{"compound": "ScSbS3", "space_group": "P21/m", "system": "sheet, 2 layers", "method": "HSE06+D3(BJ)", "ionization potential (IP) [eV]": 5.9}
{"compound": "KPrTe4", "space_group": "P4/nbm", "method": "PBEsol+SOC", "D(E) averaged from about 0.4 eV below to about 0.4 eV above E_F [states/eV per atom]": 1.096, "largest local magnetic moment (spin contribution) [Bohr magnetons]": 1.903, "maximum absolute m_orb over all atomic sites [Bohr magnetons]": 1.692}
{"compound": "Pd3NiSe6", "space_group": "R3", "system": "neutral palladium monovacancy (V_Pd) (site 3 of 3), pure-element reservoirs, 30-atom supercell", "method": "optB88-vdW", "remark": "doubtful: it includes the strain energy of another functional's geometry", "formation energy [eV]": 1.1}
{"compound": "K4CdCl6", "space_group": "R-3c", "system": "neutral lithium interstitial (Li_i), supercell size: 44 atoms", "method": "DFT-r2SCAN", "remark": "doubtful: the moment doesn't fit the electron count, so bands are partly filled on this k-mesh", "calculated widest band gap in the vicinity of the Fermi level [eV]": 4.285, "calculated highest occupied to lowest unoccupied eigenvalue gap [eV]": 0.000}
{"compound": "Zr5Se7O", "space_group": "R3m", "method": "MACE-MPA-0 (machine-learned potential)", "K_0 [GPa]": 56}
{"compound": "T′-La2CuO4", "system": "substitutional lutetium on the lanthanum site (Lu_La), 1-in-10 replacement", "method": "DFT-r2SCAN", "cell parameter a [Å]": 3.973, "length of lattice vector c [Å]": 12.51, "average distance from the dopant site to its 4 nearest neighbors [Å]": 2.204, "relative change in volume per atom [%]": -1.787}
{"compound": "Pd9NiSn2", "space_group": "P4/mmm", "system": "Cd substituting for Pd (site 2 of 4), 5.56% Cd", "method": "DFT-r2SCAN", "D(E) averaged from about 0.4 eV below to about 0.4 eV above E_F [states/eV per atom]": 0.599, "spin polarisation in the vicinity of the Fermi level [%]": -23.92, "largest local magnetic moment (spin contribution) [Bohr magnetons]": 1.289}
{"compound": "Ba2Si", "space_group": "Pnma", "system": "(001) facet, thickness t = 14.9 Å", "method": "r2SCAN+D3(BJ)", "surface energy per unit area [J/m^2]": 0.5}
{"compound": "TaCo5", "space_group": "Cmmm", "system": "(100) facet, thickness t = 3.6 Å", "method": "DFT-r2SCAN", "surface energy per unit area [J/m^2]": 2.6}
{"compound": "WIr2Al", "system": "(110)-oriented film, approx. thickness 10 Å, Ag instead of the outermost Al", "method": "DFT (LDA)", "vacuum work function [eV]": 5.1}
{"compound": "CsCl-type CsH", "method": "DFT-PBEsol", "V/N [Å^3/atom]": 26, "experiment": "CsH (Fm-3m): volume = 32.40 Å³/atom (diffraction)"}
{"compound": "Sr2SnI6", "space_group": "R-3m", "system": "substitutional bismuth on the tin site (Bi_Sn), 1-in-4 replacement", "method": "HSE06+D3(BJ)", "calculated widest band gap in the vicinity of the Fermi level [eV]": 1.513, "calculated highest occupied to lowest unoccupied eigenvalue gap [eV]": 0.000}